Simulation summary

Within PBE+D3(BJ), LaOI (P4/nmm) is found to have a mean electron mass of 0.77 m_e.

N substituting for O in ice VIII (H2O) (I41/amd) (6.25% N) was studied in vdW-DF-C09, where its calculated widest gap near the Fermi level equals 4.749 eV and its calculated gap between filled and empty levels equals 0.000 eV. As measured, undoped H2O (ice, P63/mmc) has an optical gap of 7.4 eV (ultraviolet absorption edge).

Within r²SCAN, the (11-20) surface plane of wurtzite MgTe (P63mc, hexagonal) (t_film = 13.8 Å) is found to have a surface energy of 0.35 J/m2.

A sheet of α-SnSe (Pnma) (4 layers) was studied in LDA (remark: doubtful), where its hole mass (harmonic mean over directions) equals 0.254 m_e.

Within PBE, TaV2Mn3Sn2 (Amm2, orthorhombic) is found to have a calculated band gap of 0.00 eV.

A neutral Sn vacancy in a sheet of SnSb2Te4 (28-atom cell) was studied in vdW-DF, where its calculated widest gap near the Fermi level equals 0.715 eV and its calculated gap between filled and empty levels equals 0.000 eV.

ordered InP0.5Sb0.5 (P3m1, trigonal) was studied in PET-MAD-S 1.6 (machine-learned potential), where its volume equals 30.1 Å³/atom.

α-quartz GeO2 (P3221, trigonal) was studied in HSE06@PBE, where its calculated band gap equals 5.27 eV. Experiment gives it a band gap of 6.6 eV (hexagonal, quartz type).

Within PBE, the (11-20) surface plane of NiAs-type PtBi (P63/mmc, hexagonal) (t_film = 8.7 Å) is found to have a density of states within about 0.2 eV of the Fermi level of 0.515 states/eV per atom.

Within r²SCAN, a neutral yttrium vacancy in YN (P63/mmc, hexagonal) (48-atom simulation cell, N-rich chemical potentials) is found to have a defect formation energy of 5.93 eV.

YSc2In2N5 (C2/m, monoclinic) was studied in SevenNet-0 (machine-learned potential), where its volume equals 12.8 Å³/atom.

The (110) surface plane of zinc-blende GaAs (F-43m, cubic) (t_film = 12.2 Å) was studied in HSE06@PBE, where its calculated smallest direct gap equals 1.458 eV. In the lab, bulk GaAs (cubic, F-43m) shows a band gap of 1.42 eV (direct).

A neutral interstitial hydrogen atom in LiHg3 (P63/mmc, hexagonal) (biaxial ε∥ = +1.2% on (0001), 24 atoms/cell) was studied in r²SCAN, where its density of states within about 0.4 eV of the Fermi level equals 0.278 states/eV per atom.

Within PBEsol, MnFe2Co (P4mm, tetragonal) is found to have a volume of 10.9 Å³/atom.

Within PBE, the (11-20) surface plane of NbSiC2 (R3m, rhombohedral) (t_film = 9.6 Å) is found to have a work function of 3.93 eV.

Within PBEsol, the (11-20) surface plane of alpha-LiGaO2 (t_film = 7.3 Å) is found to have a calculated band gap of 2.45 eV. Measurements on bulk LiGaO2 (Pna21) find a band gap of 5.6 eV (powder, optical band gap).